First-principles data

Compound  Space group  System  experimental value  Theory  Remark  Volume [Å³/atom]
orthorhombic aluminum tungstate  -  -  -  DFT-r2SCAN  -  15.4
Cd0.75Ge0.25Se  P63mc  random alloy  -  r2SCAN+rVV10  The cell didn't keep the structure that is given, since its atoms moved up to 1.9 Å from their sites and it was strained by 5%, so its values are those of a distorted form  27.4
marcasite-type ruthenium diarsenide  -  -  volume = 16.61 Å³/atom (diffraction)  DFT-r2SCAN  -  16.9
Zr0.938Nb0.062O2  P21/c  random alloy  -  DFT-r2SCAN  -  11.8